First-principles data

crystal & symmetry & system & lab value & method & result \\
\hline
IrTaSi & No. 216 & - & IrTaSi (Pnma): volume 14.64 Å³/atom (diffraction) & TPSS & volume 17.3 Å³ per atom \\
InAl4P5 & Imm2 & - & - & MACE-MPA-0 (machine-learned potential) & Debye temperature Θ$_D$ from the average sound velocity 454.8 K \\
Si$_2$Ge$_3$C & No. 44 & - & - & MS-PBEl & density of states within about 0.2 eV of the Fermi energy 0.022 states/eV per atom \\
Ga$_2$RaH$_6$ & No. 160 & - & - & r2SCAN+D3(BJ) & formation energy per atom -0.15 eV atom⁻¹ \\
Al$_3$PdZr$_2$ & No. 166 & - & - & optB88-vdW & formation energy per atom -0.67 eV atom⁻¹ \\
CaHfO3 & R3c & - & - & PBEsol & volume 12.9 Å³ per atom \\
AlIn$_4$As$_3$Sb$_2$ & No. 160 & biaxially strained by -0.75% in the (0001) plane & - & MACE-MPA-0 (machine-learned potential) & elastic strain energy 1.009 meV per atom; avg. in-plane stress (+ = tension) -0.701 GPa \\
ZrMgN$_2$ & No. 166 & - & - & r²SCAN & lattice parameter a 3.212 Å; c-axis length 15.37 Å; crystallographic density D$_x$ 5.207 g/cm^3; average nearest-neighbour interatomic distance 2.238 Å; shortest Mg–X distance (X in the first shell) 2.286 Å; distance from Mg to its farthest first-shell neighbor 2.286 Å \\